DFT results

We ran DSH on Mg3CdO2S2 in C2 and found that its calculated band gap is 3.8 eV.

We ran DFT (PBEsol) on Mg4ZnS3Se2 in R3m ((0001) biaxial strain, ε = -1%) and found that its volume is 23 Å³/atom.

We ran WC on β-PtO2 in Pnnm (-4.5% uniaxial strain along [001]) (remark: without LO-TO splitting) and found that its top optical phonon is 705 cm-1. Experiment gives unstrained PtO2 (α, P-3m1) a highest zone-centre phonon of 560 cm⁻¹ (Eg, highest of Raman-active modes only, Raman scattering).

When SrMgPd2Zn2 in P-3m1 is calculated with PET-OMat-S (machine-learned potential), the volume is 21 Å³/atom.

When Co6ZnGaPb4 in P6/mmm is calculated with DFT (PBEsol), the energy of formation is 0.3 eV/atom.

When PNO in I212121 is calculated with DFT (r2SCAN), the volume is 12 Å³/atom.

We ran DFT (r2SCAN) on LaCoO3 in R-3c and found that its volume is 11 Å³/atom. In experiments on LaCoO3 (Pm-3m), the volume is 11.15 Å³/atom (diffraction).

We ran SCAN on Ba2SH2 in I4/mmm and found that its volume is 23 Å³/atom.

When Pb2AlNbO6 in Fm-3m (+1.2% shear strain between [001] and [110]) is calculated with PBEsol0, the calculated band gap is 4.6 eV.

When TeS in P1 ((001) biaxial strain, ε = -2%) is calculated with DFT (PBEsol), the volume is 25 Å³/atom.

We ran PBEsol+SOC on Fe2RuCo3Ga6 in C2/m (remark: doubtful: the result may owe much to the strain of another method's geometry) and found that its net moment is 0.2 μB/atom.

When pearl ash in P63/mcm is calculated with hybrid DFT (HSE06), the calculated band gap is 6.0 eV.